Computed values

When LaRu3SiSb (P-6m2) (+1.6% uniaxial strain along [1-100]) is calculated with DFT-PBE, the DOS within ~0.2 eV of E_F is 0.831 states/eV per atom.
When B₂Fe₅P (No. 140) (under biaxial strain of +1.5% in the (001) plane) is calculated with DFT-PBEsol (remark: doubtful), the strain energy is 3.770 meV per atom.
When Al₂In₂N₅Sc (No. 160) is calculated with rVV10, the electron effective mass is 0.18 m₀.
When L12 LaPd₃ is calculated with DFT (LDA) (remark: doubtful), the DOS within ~0.2 eV of E_F is 0.240 states/eV per atom.
We ran rev-vdW-DF2 on C₃GeMo₃Sn (No. 156) and found that its DOS within ~0.2 eV of E_F is 0.451 states/eV per atom.
When Cs2Ge2Br3I3 (Pmmm) is calculated with DFT-PBE, the mean atomic volume is 39.6 Å³/atom.
When ordered GaP₀.₂₅As₀.₇₅ (No. 38) is calculated with DFT-PBEsol, the mean atomic volume is 22.0 Å³/atom.
We ran r2SCAN+rVV10 on O₆TeW (No. 51) (remark: doubtful: it includes the strain energy of another functional's geometry) and found that its formation energy is -1.46 eV per atom.
We ran DFT (LDA) on 2H-gallium antimonide and found that its mean atomic volume is 27.8 Å³/atom.
We ran DFT-PBEsol on rutile GeO2 (P42/mnm) (+2% uniaxial strain along [001], other dimensions held) and found that its mean NN distance is 1.905 angstrom, its minimum first-shell distance around Ge is 1.905 angstrom and its longest center-to-vertex distance in the Ge coordination polyhedron is 1.918 angstrom.
When K₃O₈Ta (No. 121) ((001) in-plane biaxial strain of +1.5%, no out-of-plane cell relaxation) is calculated with WC, the electron effective mass is 1.48 m₀.
We ran MACE-MPA-0 (machine-learned potential) on PdPt₃Si₄ (No. 6) and found that its polycrystalline shear modulus in the Voigt-Reuss-Hill approximation is 65.79 GPa and its Hill Young's modulus E_H is 175.8 GPa.
We ran DFT-PBEsol on Ag₂MnNi (No. 123) and found that its DOS within ~0.2 eV of E_F is 0.552 states/eV per atom, its avg. Fermi velocity v_F is 3.912 10⁵ m/s, its DOS spin polarization near E_F is -35.94 % and its largest single-site spin moment (m_max) is 3.744 Bohr magnetons.
We ran GFN1-xTB (tight binding) on W6Mo (Fmmm) (+2% biaxial strain in the (010) plane) and found that its strain energy is 18.06 meV per atom and its avg. in-plane stress (+ = tension) is 7.848 GPa.
When Cs2LiMnC6N6 (Fm-3m) (-2% uniaxial strain along [110]) is calculated with DFT-PBE (remark: doubtful), the DOS within ~0.4 eV of E_F is 0.218 states/eV per atom and the DOS spin polarization near E_F is -99.90 %.
When FeO₃P (No. 160) (under biaxial strain of -1% in the (0001) plane) is calculated with DFT-PBEsol, the ε_⊥ (normal to the (0001) plane) is 1.089 %.
When CdSeTe₂Zn₂ (No. 8) (under biaxial strain of -2.4% in the (010) plane) is calculated with vdW-DF2, the electron effective mass is 0.07 m₀.
When NbTi2Mo3N6 (P3m1) (at 2.5 GPa) is calculated with DFT-r2SCAN, the DOS within ~0.4 eV of E_F is 0.494 states/eV per atom.
We ran DFT (LDA) on In₄S₂SeTe (No. 156) and found that its mean atomic volume is 27.4 Å³/atom.
We ran MEAM (force field) on NiTi₂ (No. 227) (uniaxial strain ε = -1.2% along [001]) and found that its mean atomic volume is 15.0 Å³/atom. In the lab, unstrained NiTi2 (Fd-3m) shows a volume of 15.11 Å³/atom (diffraction).
We ran DFT-PBEsol on ordered Hf₀.₅Zr₀.₅N (No. 5) (same cell size and shape as HfNbN₂) and found that its calculated electronic band gap is 0.00 eV.
When AgCrF₅ (No. 14) is calculated with DFT-r2SCAN, the net spin moment is 0.29 Bohr magnetons per atom.
We ran PET-OMat-S (machine-learned potential) on Co₃FeMnNi₃ (No. 99) (uniaxial strain ε = +1% along [110]) and found that its mean atomic volume is 11.1 Å³/atom.
When a 2D slab of CNb₂S₂ is calculated with DFT-r2SCAN, the workfunction is 5.69 eV.
We ran DFT-PBEsol on Mo₃P₅TaW (No. 156) (under biaxial strain of -0.8% in the (101̄0) plane) and found that its DOS within ~0.2 eV of E_F is 0.396 states/eV per atom, its strain energy is 2.951 meV per atom and its avg. in-plane stress (+ = tension) is -3.905 GPa.
We ran DFT-PBEsol on ClKPTi (No. 160) and found that its mean atomic volume is 21.8 Å³/atom.
When rock-salt MgSe (Fm-3m) is calculated with DFT-PBEsol, the formation energy is -1.26 eV per atom. In experiments on it, the formation enthalpy is -272.3 kJ/mol (rocksalt, 298 K).
When O₆Sr₂TiZr (No. 225) is calculated with MACE-MPA-0 (machine-learned potential), the mean atomic volume is 13.5 Å³/atom.
When bcc Fe (Im-3m) is calculated with DFT-PBEsol, the C12 is 166.2 GPa, the C44 is 125.4 GPa, the largest single-site spin moment (m_max) is 2.084 Bohr magnetons, the Poisson's ratio (Hill) is 0.296, the polycrystalline longitudinal elastic wave velocity v_l is 6.409 km s⁻¹ and the isotropic aggregate V_S is 3.450 km s⁻¹. When it is measured, the C12 is 135 GPa (single crystal, 293 K), the C44 is 116 GPa (α, 298 K), the ordered moment is 2.2 μB (bcc, for Fe, 0 K, neutron diffraction), the Poisson's ratio is 0.28 (α, 293 K), the longitudinal speed of sound is 5950 m/s, or 5.95 km/s (298 K, electrolytic iron) and the transverse speed of sound is 3240 m/s (293 K).
When HfN₅Ti₂V₂ (No. 71) (shear strain of +4.5% between the [100] and [001] directions) is calculated with GFN1-xTB (tight binding), the strain energy is 1.901 meV per atom and the shearing stress (τ) is 1.762 GPa.
When Al₂As₂InP (No. 119) is calculated with GLLB-SC, the electron effective mass is 0.15 m₀.
When Ge₂N₄Si (No. 6) is calculated with DFT-PBE, the mean bond length between the Si site and its 4 nearest neighbours is 1.777 angstrom.